{"formula": "zinc-blende GaAs", "sg": "F-43m", "xc": "DFT (r2SCAN)", "cell volume per atom [Å³/atom]": 22.8, "experiment": "volume = 22.59 Å³/atom (diffraction)"}
{"formula": "zinc telluride (ZnTe)", "case": "+0.8% biaxial strain parallel to (001)", "xc": "DFT (PBEsol)", "cell volume per atom [Å³/atom]": 28.1, "experiment": "unstrained ZnTe (F-43m): volume = 28.22 Å³/atom (diffraction)"}